First-principles data

r2SCAN meta-GGA run on Ni3Pt3TiHf [Fmmm], at a pressure of 3 GPa finished: longest Ni bond length in the first coordination shell = 2.751 Å, relative volume variation = -1.260 %
r2SCAN+D3(BJ) run on PtTaS4 [P2/m], at a pressure of 1 GPa finished: atomic volume = 19 A^3/atom
r2SCAN meta-GGA run on Cu5Mo [P-62m] finished: electronic density of states near the Fermi level (within about 0.2 eV) = 0.488 states/eV per atom
SevenNet-0 (machine-learned potential) run on Al2CoRu2Nb [Pmma] finished: bulk modulus B = 219 GPa
HSE06 hybrid DFT run on PdHfSb [P-62m] finished: electronic density of states near the Fermi level (within about 0.2 eV) = 0.642 states/eV per atom
TASK run on Cr2Ca3O7 [I4/mmm] (remark: not the ground state) finished: magnetic moment = 0.3 μB per atom
HSE06+D3(BJ) run on C2H2N2S2 [Pbca], at a pressure of 3 GPa finished: atomic volume = 12 A^3/atom; vs experiment: C2H2N2S2 (Pbca) at ambient pressure: volume 14.53 Å³/atom (296 K, diffraction)
revPBE0 run on Bi2O2Se [I4/mmm] finished: theoretical VBM–CBM gap = 1.9 eV
HSE06 hybrid DFT run on In2Ga3Al2As7 [R3m] finished: E_form = -0.5 eV per atom
r2SCAN+D3(BJ) run on C3H5AuFN [P21/m] (remark: doubtful) finished: directionally averaged hole effective mass (harmonic mean) = 2.138 m0
DFT-LDA run on CaTcF6 [R-3], -3% biaxial strain in the (0001) plane, other dimensions held (remark: doubtful: the average over energy may be far from the value at the Fermi level itself, and can even change the other way) finished: electronic density of states near the Fermi level (within about 0.2 eV) = 1.933 states/eV per atom
rev-vdW-DF2 run on Sn2VHfS8 [P3m1], (0001)-plane biaxial strain: -0.5% finished: atomic volume = 21 A^3/atom